At the GGA-PBE level, a Ga_Sn center (site 1 of 2) in MgZnSn4O10 [#38] (on 1 of 12 sublattice sites) shows a largest spin moment on one atom of 0.117 μB.

According to GGA-PBEsol, copper(II) metavanadate (CuV2O6) [#2] has a largest spin moment on one atom of 0.554 μB. In experiments on it, the ordered moment is 0.7 μB (triclinic, for Cu, 0 K, powder neutron diffraction with NMR extrapolation).